First-principles data

HSE06 hybrid DFT gives Fe2P2O7 (P21/c) a formation enthalpy of -2.2 eV atom⁻¹. r2SCAN meta-GGA gives PaMnSi (Pnma) a formation enthalpy of -0.5 eV atom⁻¹. r2SCAN meta-GGA predicts that K2S3 (Cmc2_1) has a formation enthalpy of -1.0 eV atom⁻¹. In the lab, K2S3 (Cmc21) shows a formation enthalpy of -467.3 kJ/mol (powder, 298.15 K, National Bureau of Standards selected value from evaluated thermochemical measurements). r2SCAN+U gives Li2CuO2 (Immm) a formation enthalpy of -1.6 eV atom⁻¹. Measurements on it find a formation enthalpy of -778.2 kJ/mol, or -1.613 eV/atom (powder, 298 K, oxide melt drop solution calorimetry). r2SCAN meta-GGA predicts that Ag2HgSiSe2S2 (C2) has a formation enthalpy of -0.4 eV atom⁻¹. r2SCAN meta-GGA predicts that Sr2CeNb2N6 (I4/mmm) has a formation enthalpy of -1.5 eV atom⁻¹. r2SCAN+rVV10 gives PdInSb (F-43m) a formation enthalpy of -0.4 eV atom⁻¹. r2SCAN meta-GGA gives Th2Ni3P4 (P-4m2) a formation enthalpy of -1.1 eV atom⁻¹. r2SCAN meta-GGA predicts that cubic Sr2Si (Fm-3m) has a formation enthalpy of -0.5 eV atom⁻¹. As measured, Sr2Si (Pnma) has a formation enthalpy of -119.1 kJ/mol, or -0.4115 eV/atom (powder, 298 K, Knudsen effusion mass spectrometry and weight loss). r2SCAN meta-GGA gives double perovskite Sr2CuTeO6 a formation enthalpy of -2.0 eV atom⁻¹. r2SCAN meta-GGA gives Ta2Si (I4/mcm) a formation enthalpy of -0.6 eV atom⁻¹. Experimentally, it has a formation enthalpy of -127 kJ/mol (298 K). r2SCAN meta-GGA gives Ca3Pd7As4 (C2/m) a formation enthalpy of -0.8 eV atom⁻¹. r2SCAN meta-GGA predicts that VFe4Co (P3m1) has a formation enthalpy of -0.1 eV atom⁻¹. r2SCAN+rVV10 gives LaAs5O9 (Cm) a formation enthalpy of -1.5 eV atom⁻¹. r2SCAN+rVV10 gives ScCl3 (C2/m) a formation enthalpy of -2.5 eV atom⁻¹. In experiments on ScCl3 (R-3), the formation enthalpy is -221 kcal/mol (298 K, critical evaluation of experiments). r2SCAN meta-GGA predicts that FeAl5 (I4/mcm) has a formation enthalpy of -0.1 eV atom⁻¹. r2SCAN meta-GGA gives CaYMn4Ge4 (P4/mmm) a formation enthalpy of -0.6 eV atom⁻¹. r2SCAN+rVV10 gives ZnPo (F-43m) a formation enthalpy of -0.3 eV atom⁻¹. r2SCAN meta-GGA gives HfIrZn (Pnma) a formation enthalpy of -0.7 eV atom⁻¹. r2SCAN+U predicts that scheelite-type SrCrO4 has a formation enthalpy of -2.5 eV atom⁻¹. Measurements on SrCrO4 (monoclinic, P21/c) find a formation enthalpy of -1435 kJ/mol. r2SCAN meta-GGA gives ScIr2O6 (P4_2/mnm) a formation enthalpy of -1.7 eV atom⁻¹. r2SCAN meta-GGA predicts that Ti3V2Mn3 (Immm) has a formation enthalpy of -0.1 eV atom⁻¹. r2SCAN meta-GGA gives ordered TiIn0.8Al0.2 (P4/mmm) a formation enthalpy of -0.3 eV atom⁻¹. r2SCAN meta-GGA gives SrIn2P2 (P6_3/mmc) a formation enthalpy of -0.8 eV atom⁻¹. r2SCAN+rVV10 predicts that nevskite (BiSe) has a formation enthalpy of -0.4 eV atom⁻¹. Experiment gives BiSe (P-3m1) a formation enthalpy of -48.1 kJ/mol (298.15 K, direct synthesis calorimetry). r2SCAN meta-GGA predicts that Ba8V7O22 (R-3m) has a formation enthalpy of -3.0 eV atom⁻¹. r2SCAN meta-GGA predicts that Sc2Se2S (Fddd) has a formation enthalpy of -2.0 eV atom⁻¹. r2SCAN meta-GGA predicts that LiHf2H6 (Immm) has a formation enthalpy of -0.5 eV atom⁻¹. r2SCAN meta-GGA gives YAgO2 (R-3m) a formation enthalpy of -2.5 eV atom⁻¹. r2SCAN meta-GGA gives NbMnSi (P-62m) a formation enthalpy of -0.6 eV atom⁻¹. r2SCAN meta-GGA gives ordered W0.75Mo0.25 (Fm-3m) a formation enthalpy of 0.0 eV atom⁻¹. r2SCAN meta-GGA predicts that LiIr2O6 (P321) has a formation enthalpy of -1.0 eV atom⁻¹.